- TcNiLa2O6 [No. 14]: r2SCAN+U atomic volume 12.5 Å³/atom
- Al3Tl2Rb2F13 [No. 10]: r2SCAN+rVV10 atomic volume 15.7 Å³/atom
- Ti3Gd2Na2O10 [No. 139]: r2SCAN meta-GGA atomic volume 12.0 Å³/atom
- Na2Tl10O5I2 [C2/m]: r2SCAN+rVV10 atomic volume 25.8 Å³/atom
- Mo2I3Cl3 [Cc]: r2SCAN meta-GGA atomic volume 32.0 Å³/atom
- ArK2Te [No. 225]: r2SCAN+rVV10 atomic volume 35.2 Å³/atom
- FeCo3AlSi [P3m1]: r2SCAN meta-GGA atomic volume 11.0 Å³/atom
- AlInSb2 [No. 160]: r2SCAN meta-GGA atomic volume 32.2 Å³/atom
- AgRhP2S6 [P-31c]: r2SCAN meta-GGA atomic volume 21.2 Å³/atom
- manganese(II) fluoride [No. 164]: r2SCAN+U atomic volume 13.0 Å³/atom; vs experiment: MnF2 (P42/mnm): volume 13.11 Å³/atom (diffraction)
- CrMnKSe2 [No. 156]: r2SCAN meta-GGA atomic volume 24.5 Å³/atom
- B2 ZnNi: r2SCAN meta-GGA atomic volume 11.6 Å³/atom; vs experiment: volume 12.30 Å³/atom (diffraction)
- Co2Ba4S4I5 [No. 87]: r2SCAN+rVV10 atomic volume 32.1 Å³/atom
- CrSmC2 [No. 38]: r2SCAN meta-GGA atomic volume 13.5 Å³/atom
- chalcopyrite AlGaP2: r2SCANh atomic volume 20.4 Å³/atom
- CuIr5Hf2 [No. 123]: GGA-PBE atomic volume 15.4 Å³/atom
- Eu2Sr2P2O [No. 139]: r2SCAN+rVV10 atomic volume 25.0 Å³/atom
- Tl3SI [No. 12]: rev-vdW-DF2 atomic volume 34.0 Å³/atom
- MnZnF4 [No. 109]: r2SCAN meta-GGA atomic volume 12.3 Å³/atom
- MoIBr2 [No. 63]: r2SCAN+U atomic volume 35.9 Å³/atom
- Li2RbBr3 [No. 36]: r2SCAN meta-GGA atomic volume 31.3 Å³/atom
- CdI2-type manganese dioxide: r2SCAN+U atomic volume 11.1 Å³/atom; vs experiment: MnO2 (P42/mnm): volume 9.21 Å³/atom (diffraction)
- AgLuTeSe [No. 19]: r2SCAN+D4 atomic volume 26.0 Å³/atom
- Al2Fe5Ta [No. 109]: r2SCAN meta-GGA atomic volume 12.8 Å³/atom
- MgIn2Se4 [Cmcm]: r2SCAN+rVV10 atomic volume 28.7 Å³/atom
- H6O2LiAl3F12 [No. 166]: r2SCAN+rVV10 atomic volume 9.8 Å³/atom
- alpha-BiLi: r2SCAN+D4 atomic volume 23.6 Å³/atom
- CoMn2F6 [Pnnm]: r2SCAN+U atomic volume 12.7 Å³/atom
- AlB4O6N [No. 186]: r2SCAN meta-GGA atomic volume 7.5 Å³/atom
- Be2CuCo3Si2 [No. 115]: r2SCAN meta-GGA atomic volume 9.8 Å³/atom
- NbKO2 [No. 8]: r2SCAN+rVV10 atomic volume 13.0 Å³/atom
- Al2LiNaTe4 [No. 121]: HSEsol atomic volume 31.2 Å³/atom